How well do first-principles methods describe La3Tl (Pm-3m)?

Lattice constant a. Calculations give 4.969 Å with PBEsol, 5.069 Å with r2SCAN and 5.083 Å with PBE. Measurements give 5.13 Å (diffraction).

Volume. Calculations give 32.72 Å³/atom with r2SCAN, 31.9 Å³/atom with r2SCAN+rVV10, 32.78 Å³/atom with PET-OMat-S (machine-learned potential), 32.89 Å³/atom with CHGNet 0.3.0 (machine-learned potential), 33.48 Å³/atom with HISS, 33.05 Å³/atom with HSE06, 31.76 Å³/atom with r2SCAN+D3(BJ), 29.59 Å³/atom with LDA, 32.83 Å³/atom with PBE, 29.56 Å³/atom with LDA+U, 32.72 Å³/atom with PET-MAD-S 1.6 (machine-learned potential), 32.92 Å³/atom with SevenNet-l3i5 (machine-learned potential) and 30.68 Å³/atom with PBEsol. Measurements give 33.75 Å³/atom (diffraction) and 32.39 Å³/atom (diffraction).

Band gap. Calculations give 0.00 eV with r2SCAN+D3(BJ), 0.00 eV with MS2, 0.00 eV with rev-vdW-DF2, 0.00 eV with LDA+SOC, 0.00 eV with LDA+U, 0.00 eV with r2SCAN, 0.00 eV with vdW-DF-cx, 0.00 eV with PBEsol+SOC, 0.00 eV with PBE, 0.00 eV with HISS, 0.00 eV with r2SCAN+rVV10, 0.00 eV with PBEsol, 0.00 eV with LDA and 0.00 eV with HSE06. Experiment gives 0 eV (L1_2, AuCu3 type, a metal, no gap).